crystal & space group & case & experimental value & functional & remark & result \\
\hline
tetragonal TiTaV2Ge2 & P4mm, no. 99 & Pb on the Ta site, substitution level 1/4 & - & r²SCAN+SOC & - & density of states within about 0.4 eV of the Fermi energy 0.590 states/eV per atom \\
orthorhombic SrMgZn2F8 & Cmmm, no. 65 & Ga on the Zn site, substitution level 1/8 & - & HSE & doubtful: it includes the strain energy of another functional's geometry & ΔE_sub 1.97 eV \\
trigonal GeC & P3m1, no. 156 & P on the C site (site 4 of 5), substitution level 1/15 & - & DFT-LDA & - & calculated largest spacing between adjacent energy levels near the Fermi level 1.621 eV; calculated occupied-unoccupied gap 0.000 eV \\
BaCd2 & Imma & Rb substituting for Ba, 1 in 8 & - & r²SCAN+SOC & - & density of states within about 0.4 eV of the Fermi energy 0.714 states/eV per atom \\
tetragonal CaC4O4 & I41/amd, no. 141 & neutral O vacancy defect, 36-site supercell & - & DFT-LDA & doubtful & calculated largest spacing between adjacent energy levels near the Fermi level 1.974 eV \\
NaScIn2Cl6 & R3 & Hg substituting for In (site 2 of 2), 1 in 8 & - & r²SCAN & - & cell length a 7.372 Å; lattice parameter c 17.25 Å; average nearest-neighbor distance at the 6-coordinate dopant site 3.158 Å; volumetric strain based on volume per atom -1.272 % \\
orthorhombic ordered In0.2Ga0.2Al0.6N & Imm2, no. 44 & neutral antisite Ga on the In sublattice, 50-atom simulation cell, with respect to the elemental phases & - & r²SCAN & - & ΔEf -1.29 eV \\
trigonal BaSr2RuSb2O6 & P3m1, no. 156 & - & - & BLYP & - & calculated energy gap 0.00 eV \\
cubic KTaO3 & Pm-3m, no. 221 & - & volume = 12.69 Å³/atom (298 K, diffraction) & GGA-PBEsol & - & average volume per atom 12.7 Å^3/atom \\
tetragonal ordered Hf0.5Zr0.5AuGe2 & P4mm, no. 99 & neutral antisite Au on the Hf sublattice, 32-site supercell & - & r²SCAN & - & density of states within about 0.4 eV of the Fermi energy 0.376 states/eV per atom \\
hexagonal MgPt2Ga & P63/mmc, no. 194 & neutral Mg vacancy defect, 32-site supercell & - & OFR2 & - & density of states within about 0.4 eV of the Fermi energy 0.406 states/eV per atom \\
orthorhombic ordered Mg0.5Cd0.5S & Pmc21, no. 26 & neutral native Cd interstitial, 32-site supercell & - & HISS & - & calculated largest spacing between adjacent energy levels near the Fermi level 1.905 eV; calculated occupied-unoccupied gap 1.905 eV \\
Fr4TlBr5 & I4 & - & - & GGA-PBEsol & doubtful & conduction-band effective mass 0.93 mₑ \\
hexagonal ordered V2In0.5Ga0.5C & P-6m2, no. 187 & (11-20) facet, 7.4 Å thick film & - & r²SCAN & - & mean NN distance 2.155 Å; film thickness measured between the outermost atomic centers 6.388 Å; shortest interatomic distance d_min 1.882 Å \\
Y2V2O7 & Fd-3m & Mo substituting for Y, 1 in 8 & - & GGA-PBEsol & - & density of states within about 0.4 eV of the Fermi energy 0.429 states/eV per atom; DOS spin polarization near EF 96.59 %; net μ_spin per cell 11 μB; maximum site-projected spin moment 1.259 μB \\
tetragonal FeRhNi2 & I4/mmm, no. 139 & (1 0 0) facet, 8.9 Å thick film & - & HSE & doubtful: it includes the strain energy of another functional's geometry & surface energy σ 2.17 J/m^2 \\
triclinic ordered ReS1.5Te0.5 & P-1, no. 2 & Cl on the S site (site 2 of 3), substitution level 1/18 & - & r²SCAN+rVV10 & - & net μ_spin per cell 1 μB; maximum site-projected spin moment 0.547 μB \\
trigonal Pt2AuTe3 & P-3m1, no. 164 & S on the Te site, substitution level 1/18 & - & HSE & doubtful: it includes the strain energy of another functional's geometry & ΔE_sub 0.11 eV \\
orthorhombic InPbClI2 & Cmcm, no. 63 & two-dimensional crystal, 1 layer thick & - & DFT-LDA & - & CBM depth below vacuum 3.77 eV \\
Fe2Co2Ge & - & thin (0001)-oriented layer, ≈12-Å-thick layer, indices in the ordered crystal's lattice basis & - & DFT-LDA & - & calculated energy gap 0.00 eV \\
cubic MgBe7C4 & P-43m, no. 215 & - & - & SG4 & - & signed birefringence (nε − nω) 0.000 \\
hexagonal CaMg6Cu6 & P6/mmm, no. 191 & - & - & GAM & - & density of states within about 0.4 eV of the Fermi energy 0.414 states/eV per atom \\
trigonal Nb10Si6C & P-31m, no. 162 & - & - & r²SCAN+D3(BJ) & - & density of states within about 0.4 eV of the Fermi energy 0.441 states/eV per atom \\
tetragonal Nb6VPd & I4/mmm, no. 139 & W on the vanadium site, substitution level 1/4 & - & GGA-PBEsol & - & density of states within about 0.4 eV of the Fermi energy 0.974 states/eV per atom \\
orthorhombic Y3Ru2Al9 & Immm, no. 71 & Ge on the Al site (8-fold site), substitution level 1/18 & - & BEEF-vdW & - & density of states within about 0.4 eV of the Fermi energy 0.410 states/eV per atom \\
trigonal YInSnBr6 & P312, no. 149 & - & - & PET-OMAD-S (machine-learned potential) & - & bulk modulus B 15 GPa \\
wolframite-type NiMoO4 & P2/c, no. 13 & Nb on the Ni site, substitution level 1/4 & - & GGA-PBEsol & not the ground state & net μ_spin per cell 3.027 μB; maximum site-projected spin moment 1.206 μB \\
monoclinic KMgSbBr4Cl2 & C2, no. 5 & - & - & PET-OMat-S (machine-learned potential) & - & E_form -1.43 eV atom⁻¹ \\
tetragonal ZrPt6Ag & P4/mmm, no. 123 & Zn on the Pt site (next to 4 Ag and 8 Pt), dopant: Zn, 4.17% & - & HSE & - & density of states within about 0.4 eV of the Fermi energy 0.544 states/eV per atom \\
RhPd4Pt4 & Cm & - & - & PET-OMat-S (machine-learned potential) & - & Hill shear modulus 53.97 GPa; Young's modulus (Voigt–Reuss–Hill average) 148.7 GPa; highest Γ-point phonon frequency of the simulation cell 191.7 cm⁻¹; RhPt8–RhPd8 mixing energy (I4/mmm endmembers as reference) -27.69 meV atom⁻¹; ν (Hill average) 0.377; longitudinal sound speed in the polycrystalline material 4.160 km/s \\
Sn3GeO8 & C222 & neutral Sn vacancy (site 1 of 2), 36-atom cell, from the pure elements & - & SCAN+rVV10 & doubtful: it includes the strain energy of another functional's geometry & ΔEf 11.71 eV \\
monoclinic CaPtSi & P21/c, no. 14 & (0 1 0) facet, 5.7 Å thick film & - & MS1 & doubtful: it includes the strain energy of another functional's geometry & surface energy σ 1.08 J/m^2 \\